Simulation summary

beta-UO3 | rVV10 | formation energy from the elements -3.2 eV/atom; vs experiment: formation enthalpy = -1220 kJ/mol, or -3.161 eV/atom (β)
full-Heusler Ru2TiSn | DFT (r2SCAN) | formation energy from the elements -0.6 eV/atom
Ba3Dy2P4S16 (Pbcn) | hybrid DFT (HSE06) | formation energy from the elements -1.3 eV/atom
olivine-type Tm2ZnS4 | RPBE | formation energy from the elements -1.7 eV/atom
beta-MgMoO4 | hybrid DFT (HSE06) | formation energy from the elements -2.3 eV/atom; vs experiment: formation enthalpy = -329.9 kcal/mol (298 K)
Cs2AgBiCl6 double perovskite (Fm-3m) | BEEF-vdW | formation energy from the elements -1.5 eV/atom
K3B6O10Br (R3m) | DFT (PBEsol) | formation energy from the elements -2.4 eV/atom
B2 FeAl | B3LYP | formation energy from the elements -0.2 eV/atom; vs experiment: formation enthalpy = -50 kJ/mol (B2)
potassium niobium oxide KNbO3 (Pm-3m) | revTPSS | formation energy from the elements -2.5 eV/atom; vs experiment: KNbO3 (orthorhombic perovskite, Amm2): formation enthalpy = -1336 kJ/mol (powder, 298 K, oxide melt solution calorimetry with thermochemical cycle)
NH4Cl (P-43m) | HSEsol | formation energy from the elements -0.7 eV/atom; vs experiment: NH4Cl (sal ammoniac, Pm-3m): formation enthalpy = -75.15 kcal/mol, or -0.5431 eV/atom
monoclinic NiP2 | r²SCAN+rVV10 | formation energy from the elements -0.4 eV/atom; vs experiment: formation enthalpy = -40 kcal/mol (298 K)
europium osmium antimonide EuOs4Sb12 (Im-3) | r²SCAN0 | formation energy from the elements -0.3 eV/atom
yttrium boride YB4 (P4/mbm) | SCAN | formation energy from the elements -0.6 eV/atom; vs experiment: formation enthalpy = -261.7 kJ/mol (UB4 type, 298 K, reaction calorimetry with Pt)
AlVTe2O8 (P21/c) | hybrid DFT (HSE06) | formation energy from the elements -1.8 eV/atom
cesium cadmium gold sulfide CsCdAuS2 (Cmme) | HSE06, corrected for spin-orbit coupling | formation energy from the elements -0.8 eV/atom
ZnSc2S4 thiospinel | HSEsol | formation energy from the elements -1.8 eV/atom
Lu-Ir compound LuIr2 (Fd-3m) | AM05 | formation energy from the elements -0.7 eV/atom
cubic PrH2 | r²SCANh | formation energy from the elements -0.8 eV/atom; vs experiment: formation enthalpy = -0.691 eV/atom (single crystal, 298 K)
stephanite (Ag5SbS4) | DFT (PBE) | formation energy from the elements -0.1 eV/atom
AgIO3 (Pca21) | BEEF-vdW (remark: it relaxed far from the starting structure) | formation energy from the elements -0.3 eV/atom; vs experiment: formation enthalpy = -171.1 kJ/mol (298 K)
alpha-SrSiO3 (C2/c) | revPBE+D3 | formation energy from the elements -3.0 eV/atom; vs experiment: formation enthalpy = -390.6 kcal/mol
ytterbium iron oxide YbFe2O4 (R-3m) | r²SCAN+U | formation energy from the elements -2.3 eV/atom
rhombohedral AgTaO3 (R3c) | optB88-vdW | formation energy from the elements -2.2 eV/atom
Cs2W3O9(TeO3) (P63) | DFT (PBE) | formation energy from the elements -2.0 eV/atom